## CdCrSe2 [R3m, no. 160], +1% [11-20] uniaxial strain
DFT-PBEsol results
a: 4.148 Å
c-axis length: 20.50 Å
crystal density: 5.218 g/cm³
average nearest-neighbor distance: 2.517 Å
shortest Cd nearest-neighbour distance: 2.614 Å
first-shell Cd bond distance (max.): 2.643 Å

## CoCuAl5 [Cm], +1% biaxial strain in the (010) plane
DFT-PBEsol results
a: 8.860 Å
unit cell dimension b: 2.767 Å
c-axis length: 8.112 Å
crystal density: 4.303 g/cm³
average nearest-neighbor distance: 2.538 Å
shortest Al nearest-neighbour distance: 2.468 Å

## sinoite (N2OSi2), pressurized to 5 GPa
DFT-PBE results
a: 8.867 Å
unit cell dimension b: 5.452 Å
c-axis length: 4.834 Å
crystal density: 2.847 g/cm³
average nearest-neighbor distance: 1.668 Å
shortest N nearest-neighbour distance: 1.721 Å
experiment: N2OSi2 (Cmc21): a = 8.843, b = 5.473, c = 4.835 Å (diffraction, on the paper's own axes); N2OSi2 (Cmc21) at ambient pressure: density = 2.8 g/cm³ (theoretical (fully dense) density)

## NbSbBr [P-6m2], -0.5% biaxial strain in the (0001) plane
rev-vdW-DF2 results
a: 3.285 Å
c-axis length: 15.01 Å
crystal density: 6.974 g/cm³
average nearest-neighbor distance: 2.792 Å
shortest Br nearest-neighbour distance: 2.679 Å
first-shell Br bond distance (max.): 2.679 Å

## CuF4Ni [Cmmm, no. 65], -3% [100] uniaxial strain
DFT-PBE results
remark: doubtful
a: 6.453 Å
unit cell dimension b: 6.797 Å
c-axis length: 3.159 Å
crystal density: 4.751 g/cm³
average nearest-neighbor distance: 1.991 Å
shortest F nearest-neighbour distance: 1.947 Å

## B2 AuCd
DFT-PBEsol results
a: 3.320 Å
crystal density: 14.04 g/cm³
average nearest-neighbor distance: 2.875 Å
shortest Cd nearest-neighbour distance: 2.875 Å
first-shell Cd bond distance (max.): 2.875 Å
experiment: a = 3.34 Å (CsCl type); AuCd (trigonal, P31m): density = 14.02 g/cm³ (298 K, X-ray density, X-ray diffraction)

## AlCuSe4Zn2 [I-42m, no. 121]
DFT-PBE results
a: 5.696 Å
c-axis length: 11.32 Å
crystal density: 4.857 g/cm³
average nearest-neighbor distance: 2.446 Å

## CrLi2O4V [C2/m, no. 12], -1.5% [001] uniaxial strain
DFT-PBE results
a: 9.966 Å
unit cell dimension b: 2.911 Å
c-axis length: 4.895 Å
crystal density: 4.284 g/cm³
average nearest-neighbor distance: 2.022 Å
shortest O nearest-neighbour distance: 2.004 Å